compound, space group, case, experiment, theory, result
tetragonal ScMg2Zn, No. 139, -, -, the RPA on formation and cohesion (on r2SCAN's orbitals), E_coh (RPA) 2.11 eV atom⁻¹; random-phase-approximation (RPA) formation energy -0.16 eV atom⁻¹
Mn2Co21B6, Fm-3m, -, -, r2SCAN, density 8.31 g/cc; energy relative to the most stable decomposition products 44 meV per atom; atomization energy per atom 5.04 eV atom⁻¹; D(EF) 0.87 per eV per atom
orthorhombic Cs2Th2Te5, No. 64, -, -, r2SCAN+rVV10, formation energy from the elements -1.48 eV atom⁻¹
rock-salt baria, No. 225, -, "smallest direct gap 3.98 eV (NaCl type, single crystal, 2 K, direct gap at X point), band gap 4.2 eV (single crystal)", HSE06, calculated min. direct gap 3.32 eV; calculated band gap including spin-orbit coupling 3.28 eV
monoclinic Mn3(SeO3)4, No. 14, -, -, r2SCAN+U+rVV10, incompressibility 43 GPa
monoclinic SeS7, No. 15, -, -, r2SCAN+rVV10, volume 25.6 Å³/atom
Hf3ZrC4, Pm-3m, -, -, r2SCAN, tensile strain at maximum stress 20 %; theoretical tensile strength σ_max in the cubic [001] direction 33.1 GPa
VAu2, Immm, -, -, r2SCAN, shear modulus G 43 GPa; elastic modulus (E) 117 GPa
monoclinic CaMgF4, No. 15, -, -, diffusion Monte Carlo on cohesion (with LDA's fixed nodes), atomisation energy per atom calculated with diffusion QMC 5.14 eV atom⁻¹
monoclinic Na3BP2, No. 14, -, -, "diffusion Monte Carlo on cohesion (with LDA's fixed nodes, against r2SCAN+rVV10)", DMC correction to the cohesive energy -0.13 eV atom⁻¹
hexagonal trilithium phosphide, No. 194, -, -, AFQMC on cohesion (with the RPA's size correction), E_coh (AFQMC) 2.918 eV atom⁻¹; proportion of the cohesion energy arising from correlation effects 39 %
SrAlSi5O2N7, P1, -, -, r2SCAN+rVV10, magnetization M 0.00 μ_B/atom
orthorhombic Sm2Os2Al, No. 71, -, -, r2SCAN, volume 21.4 Å³/atom
tetragonal AlIr2O6, No. 136, -, -, r2SCAN, shear modulus G 125 GPa; elastic modulus (E) 325 GPa
orthorhombic PtGeSe, No. 29, -, -, r2SCAN, formation energy from the elements -0.62 eV atom⁻¹
rhombohedral UNbC2, No. 166, -, -, r2SCAN, incompressibility 217 GPa
orthorhombic CaTi3O7, No. 62, -, -, r2SCAN+U, formation energy from the elements -3.27 eV atom⁻¹
tetragonal BeCdGe2As4, No. 82, -, -, a fit to the RPA's screening (on r2SCAN's bands), inverse screening length 1.20 Å⁻¹
trigonal BiCo2O6, No. 162, (11-22) face, -, r2SCAN, specific surface energy 0.93 J m-2
GeSi2As3, C2/m, -, -, rev-vdW-DF2, calculated bandgap 0.54 eV
tetragonal In2SnSe, No. 122, -, -, r2SCAN+rVV10, density 5.45 g/cc; energy relative to the most stable decomposition products 54 meV per atom; atomization energy per atom 3.15 eV atom⁻¹; D(EF) 0.00 per eV per atom
TiAlSi, Cmcm, -, -, r2SCAN, shear modulus G 99 GPa; elastic modulus (E) 236 GPa
orthorhombic iron diboride, No. 62, -, FeB2 (P6/mmm): volume 8.12 Å³/atom (diffraction), HSEsol, volume 6.8 Å³/atom
trigonal FeNi3Al2, No. 164, "double counting: fixed, bands: pbesol, kelvin: 600", -, PBEsol+DMFT at 600 K with a fixed double counting, "magnetic-ion character at the poorer band edge in DMFT, set to 0 if gapless or if a wide band determines the gap 0.00 %; average long-lived magnetic moment of the Fe atoms from DMFT 2.41 Bohr magnetons"